Simulation summary

At the r²SCAN level, Na2SiS3 (Cmc2_1, #36) shows a K0 of 32 GPa. According to r²SCAN, Pd2AuAl (P4/mmm, #123) has a K0 of 166 GPa. According to GGA-PBEsol, ScGe (Cmcm) has a K0 of 99 GPa. At the r²SCAN level, W5TcAs12 (P1) shows a K0 of 157 GPa. At the r2SCAN+rVV10 level, GeSi4H2Cl (C2/m, #12) shows a K0 of 28 GPa. According to r2SCAN+rVV10, Cs2Ta2Te3S3 (Amm2, #38) has a K0 of 22 GPa. According to r²SCAN, Sn2(AsO4)(PO4)(OH)2·2H2O (P1, #1) has a K0 of 50 GPa. At the r²SCAN level, RbReO4 (rubidium perrhenate) (Pbcn, #60) shows a K0 of 17 GPa. Measurements on RbReO4 (I41/a) find a bulk modulus of 19.5 GPa (synchrotron powder XRD in a diamond-anvil cell). According to r²SCAN, Hf2ZrNbWC5 (R3m, #160) has a K0 of 283 GPa. At the r²SCAN level, Cu2ZnSiTeSe3 (Cm, #8) shows a K0 of 67 GPa. According to r2SCAN+rVV10, Mg8MoCd8Sn15As31Se (P1) has a K0 of 56 GPa. According to r²SCAN, Heusler Ru2MnSi (Fm-3m, #225) has a K0 of 258 GPa.